Computed values

compound	symmetry	system	method	remark	result	observed
monoclinic Hf4VS8Se2	Cm	nanosheet, 2L	rVV10	-	magnetic moment per atom 0.07 μB per atom	-
tetragonal intermetallic Ru4Co4Au	I4/mmm	-	HSEsol	-	density of states N(E) averaged over approximately EF ± 0.4 eV 0.676 states/eV per atom; excess enthalpy over a mechanical mixture of I4/mmm Ru4Au5 and I4/mmm Ru4Co5 462.8 meV per atom	-
monoclinic intermetallic MgAu8Ga2	C2/m	(110)-oriented surface, d_slab = 7.7 Å	HSE06	-	calculated energy gap 0.00 eV	-
BaAu2Sn	R-3m	(10-10) surface, 8.2 Å film	rMS-RPBEl	-	density of states N(E) averaged over approximately EF ± 0.2 eV 0.346 states/eV per atom	-
TaW5Mo3	P-1	-	r²SCAN+SOC	-	density of states N(E) averaged over approximately EF ± 0.4 eV 0.404 states/eV per atom	-
intermetallic Pt4NiCu4	-	(001)-cut slab, thickness ≈ 7 Å, indices referred to the ordered cell	r²SCAN	-	density of states N(E) averaged over approximately EF ± 0.2 eV 0.970 states/eV per atom	-
antifluorite Li2O	-	(110)-oriented surface, d_slab = 14.6 Å	GW (G₀W₀@PBE)	doubtful	calculated energy gap 5.81 eV	bulk Li2O (Fm-3m): band gap = 8.0 eV
Cu8Li5Zn	C2/m	-	WC	doubtful: it includes the strain energy of another functional's geometry	excess enthalpy over a mechanical mixture of Immm Cu4Zn3 and Immm Cu4Li3 -17.47 meV per atom	-
tetragonal ordered Cd0.125Hg0.125Zn0.75Se	P-42m	-	PBEsol	-	polycrystalline shear modulus in the Voigt-Reuss-Hill approximation 23.97 GPa; VRH Young's modulus 63.62 GPa; elastic stiffness constant C11 81.06 GPa; elastic stiffness constant C12 51.47 GPa	-
trigonal Hf6CO2	P-31m	-	SevenNet-0 (machine-learned potential)	-	mean atomic volume 15.6 Å^3/atom	-
intermetallic Ta2W3	-	(001)-cut slab, around 8 Å thick, {100} surface in the parent cubic setting, substitutional Nb on the outermost W sites	HSE12s	-	calculated energy gap 0.00 eV	-
triclinic intermetallic Y8ZnAl2	P-1	Lu_{Y} (next to 2 Al, 10 Y and 1 Zn), 1/24 substitution	PBEsol	-	substitution energy E_sub 0.10 eV	-
monoclinic intermetallic CoPdNi	C2/m	-	EAM (force field)	-	wavenumber of the lowest-lying optical phonon at the Brillouin zone centre (negative if imaginary) 96.13 cm⁻¹	-
orthorhombic intermetallic CaGa2Al	Pnma	(001)-oriented surface, d_slab = 16.7 Å	HISS	-	density of states N(E) averaged over approximately EF ± 0.2 eV 0.202 states/eV per atom	-
tetragonal ordered Rb0.5Na0.5MgP	P4mm	V_{Na} (q = 0), supercell size: 24 atoms	HSE06	doubtful	total spin moment per cell 1 μB	-
orthorhombic TaVCuPtPd12	Immm	-	BEEF-vdW	doubtful: it includes the strain energy of another functional's geometry	formation enthalpy -0.21 eV per atom	-
Ca4Al2N	-	(110) film, about 8 Å thick (on the ordered crystal's own axes)	HSE06	-	density of states N(E) averaged over approximately EF ± 0.2 eV 0.309 states/eV per atom	-
tetragonal intermetallic Sc4ZrRu5	P4/mmm	(110)-oriented surface, d_slab = 4.5 Å	HISS	-	work function 3.84 eV	-
monoclinic Na3Li2SbO5	Cm	-	MACE-MPA-0 (machine-learned potential)	-	K0 63 GPa	-
tiemannite (HgSe)	-	Zn_{Hg}, 1/16 substitution	vdW-DF-C09	-	substitution energy E_sub -0.70 eV	-
orthorhombic ordered Mo0.5W0.5Au2	Amm2	-	WC	-	density of states N(E) averaged over approximately EF ± 0.4 eV 0.797 states/eV per atom	-
K2CuO2	-	(110) film, about 11 Å thick (on the ordered crystal's own axes), with Co for the outermost Cu	HSE06	-	maximum atom-resolved spin moment 2.438 μB	-
orthorhombic intermetallic FeCoNi5Pt	Immm	-	r²SCAN	-	magnetic moment per atom 1.17 μB per atom	-
monoclinic intermetallic MnCo4In3	C2/m	-	PBEsol	-	calculated energy gap 0.00 eV	-
orthorhombic intermetallic La6Ru6Zn2Cd	Immm	-	PBEsol	-	formation enthalpy -0.18 eV per atom	-
chalcopyrite MgSnSb2	-	(110)-oriented surface, d_slab = 9.2 Å	HSE06	-	calculated energy gap 0.93 eV	-
NbCr2Se6	C2/m	neutral Cr vacancy, 27-atom cell	r²SCAN+rVV10	-	mean radial displacement of the defect's first coordination shell (positive outward) -0.197 Å; maximum change in position of a host atom 1.579 Å	-
orthorhombic MgCd2SSe2	Immm	(010)-oriented surface, d_slab = 11.0 Å	BLYP	-	E_vac − E_CBM 4.28 eV	-
monoclinic Se8Te3O	C2	-	r²SCAN+rVV10	doubtful: it relaxed to a cell whose proportions differ from the given one's by over 8%	strong-absorption onset (α = 10 μm⁻¹) 1.666 eV; spectral reflectance at 589 nm 43.20 %; refractive index at 589 nm 4.320; imaginary part of the refractive index at 589 nm 1.457; refractive index at 193 nm 1.731; imaginary part of the refractive index at 193 nm 1.326	-
infinite-layer SrCuO2	-	-	vdW-DF-cx	-	density of states N(E) averaged over approximately EF ± 0.4 eV 0.212 states/eV per atom	-
eta-Ti3N2	-	C_{N}, 1/14 substitution	PBEsol	-	density of states N(E) averaged over approximately EF ± 0.4 eV 0.554 states/eV per atom	-
FeSi-type RuSi	P213	-	r²SCAN	-	unit-cell parameter a 4.710 Å	a = 4.7 Å (cubic, T^4)